DFT results

| Compound | Symmetry | Case | Theory | Remark | Volume per atom [Å³ per atom] | experimental value |
|---|---|---|---|---|---|---|
| LiBiTi₂O₆ | R3, no. 146 | - | r2SCAN meta-GGA | - | 11 | - |
| FeNiC₂O₆ | R-3, no. 148 | - | MACE-MPA-0 (machine-learned potential) | not the ground state | 10 | - |
| cubic antiperovskite Ca₃SnO | - | - | SevenNet-0 (machine-learned potential) | - | 23 | volume 22.59 Å³/atom (diffraction) |
| Cd₂HgSe₃ | Imm2, no. 44 | - | SevenNet-0 (machine-learned potential) | - | 30 | - |
| ordered GaP₀.₅Sb₀.₅ | R3m, no. 160 | -2% isotropic strain within the (0001) plane | PET-MAD-S 1.6 (machine-learned potential) | - | 24 | - |
| ThCr2Si2-type BaPd₂As₂ | I4/mmm, no. 139 | - | PET-OMAD-S (machine-learned potential) | - | 21 | - |
| TiSnS4 | P-3m1 | - | r2SCAN+rVV10 | - | 21 | - |
| Hf3N4 | Fd-3m | - | DFT (PBEsol) | - | 13 | Hf3N4 (I-43d): volume 10.75 Å³/atom (diffraction) |
| Ga₅N₂As₃ | C2, no. 5 | - | DFT (PBEsol) | - | 17 | - |
| GeSSe | P3m1, no. 156 | uniaxial strain ε = -1% along [11-20] | PBE+D3(BJ) | - | 21 | - |
| Sn₂GeS₃ | P-3m1, no. 164 | - | DFT (PBE) | - | 23 | - |
| Sr2SnZrO6 | Amm2 | - | MACE-MPA-0 (machine-learned potential) | - | 14 | - |
| Mo₄HgPb | C2/m, no. 12 | - | DFT (PBEsol) | - | 17 | - |
| Ga3PAsSb | P3m1 | - | DFT (PBE) | - | 25 | - |
| LiBi₈InTe₁₄ | P2/m, no. 10 | - | PBE+D3(BJ) | - | 32 | - |
| beryllium oxide | P4₂/mnm, no. 136 | +2% isotropic strain within the (001) plane | PBEsol+D3 | - | 7 | unstrained BeO (P42/mnm): volume 6.97 Å³/atom (diffraction) |
| SnWS₃Se | P3m1, no. 156 | - | rev-vdW-DF2 | - | 21 | - |
| CsPbBr₂I | P4/mmm, no. 123 | uniaxial strain ε = +0.8% along [110] | PET-MAD-S 1.6 (machine-learned potential) | - | 45 | - |
| HfNbO4 | P21212 | - | DFT (PBEsol) | - | 12 | - |
| YAl₂Si₂ | P-3m1, no. 164 | - | r2SCAN meta-GGA | - | 20 | volume 20.06 Å³/atom (diffraction) |
| ordered Ga₀.₆₂₅Al₀.₃₇₅Se | P3m1, no. 156 | +1% isotropic strain within the (0001) plane | PBE+D3(BJ) | - | 25 | - |
| TiGe₂O₆ | C2, no. 5 | uniaxial strain ε = -1.5% along [001] | PET-MAD-S 1.6 (machine-learned potential) | - | 15 | - |
| AgAuCuSn | P3m1, no. 156 | -3% isotropic strain within the (0001) plane | PET-OMAD-S (machine-learned potential) | - | 19 | - |
| NiSi2 | Fm-3m | at 1.5 GPa | DFT (PBE) | - | 13 | NiSi2 (Fm-3m) at ambient pressure: volume 13.17 Å³/atom (diffraction) |
| Zn₆S₂Se₃Te | P3m1, no. 156 | - | DFT (PBE) | - | 24 | - |
| AgGaSTe | Aem2, no. 39 | - | PET-OMat-S (machine-learned potential) | - | 27 | - |
| ordered GaP₀.₇₅As₀.₂₅ | Amm2, no. 38 | uniaxial strain ε = +2.25% along [100] | PET-MAD-S 1.6 (machine-learned potential) | - | 21 | - |
| tin dioxide | Pccn, no. 56 | - | rigid-ion Morse (force field) | - | 18 | SnO2 (P42/mnm): volume 11.91 Å³/atom (diffraction) |
| 15R-SiC | R3m | +0.75% biaxial strain in the (0001) plane | Tersoff (force field) | - | 10 | unstrained SiC (P3m1): volume 10.33 Å³/atom (diffraction) |
| tantalum phosphide | P-6m2, no. 187 | - | optB88-vdW | - | 16 | - |
| NbW₂ | Fmmm, no. 69 | - | rev-vdW-DF2 | - | 17 | - |
| Nb₂CO | P3m1, no. 156 | - | DFT (PBE) | - | 14 | - |